Simulation summary

Hf2Fe3Co3Si4 (No. 191) | r²SCAN | largest atomic moment: 2.17 μB | magnetisation: 0.37 T | size of the spin polarisation at Fermi level: 7 % | lead of parallel spins over the best other order: 32 meV per magnetic atom
AlCrO2(OH)2 (Pc) | PBE | largest atomic moment: 2.34 μB | lead of parallel spins over the best other order: -38.8 meV per magnetic atom
DyReB3 (P21/m) | PBE | shear modulus: 146 GPa | Young's modulus: 359 GPa
LaOs2B2C (No. 139) | PBE | formation energy: -0.20 eV per atom
Li2CuGeO4 (No. 121) | r²SCAN (remark: the magnetic order is undecided) | largest atomic moment: 0.67 μB | magnetisation: 0.14 T | lead of parallel spins over the best other order: 0.0 meV per magnetic atom
Sm2Rh4InPb (P4/mmm) | PBE | shear modulus: 42.5 GPa | Young's modulus: 114 GPa
CrAs2O7 (No. 2) | r²SCAN+U | formation energy: -1.50 eV per atom
LuMn5Bi6 (No. 162) | r²SCAN | formation energy: -0.13 eV per atom
GaCrF6 (No. 148) | r²SCAN+U | density: 4.21 g/cm³ | energy above competing phases: 1 meV/atom
LiF3 (No. 119), spin-restricted | PBE | volume: 15.3 Å³ per atom
Y2MnIrO6 (No. 14) | r²SCAN | calculated least direct gap: 0.76 eV
KLaP2S6 (No. 7) | r²SCAN | formation energy: -1.17 eV per atom
Li2CuO2 (No. 71) | r²SCAN | shear modulus: 50 GPa | Young's modulus: 129 GPa
LiMnF3 (No. 161) | r²SCAN | calculated least direct gap: 3.84 eV
Li4(N3)Cl3 (No. 12) | r²SCAN | calculated least direct gap: 5.15 eV
MnO (No. 129) | r²SCAN | largest atomic moment: 3.91 μB | magnetisation: 0.00 T | lead of parallel spins over the best other order: -280 meV per magnetic atom [lab value: MnO (rock-salt, Fm-3m): ordered moment = 4.7 μB (for Mn)]
spinel Hf3N4 | PBE | volume: 13.4 Å³ per atom [lab value: Hf3N4 (I-43d): volume = 10.75 Å³/atom (diffraction)]
Y4Ni2TlGe4 (C2/m) | r²SCAN | density: 7.30 g/cm³ | energy above competing phases: 7 meV/atom | cohesive energy: 4.75 eV/atom | states at Fermi level: 0.31 per eV per atom
VCl2 (C2/c) | r²SCAN+U | volume: 21.9 Å³ per atom
Hf2NiPt (No. 11), spin-restricted | r²SCAN | formation energy: -0.86 eV per atom
Sm4ThCo2B6 (No. 166) | r²SCAN | shear modulus: 74.4 GPa | Young's modulus: 180 GPa
CuMnWS4 (No. 112), transition: Néel | r²SCAN linear response | Curie-Weiss temperature by linear response: 408 K | magnon bandwidth by linear response: 124 meV | magnon speed by linear response: 10.5 km/s
NiCoO3 (R3) | r²SCAN+rVV10 | volume: 8.6 Å³ per atom
KAgNi2F6 (Fm-3m) | PBE | volume: 13.1 Å³ per atom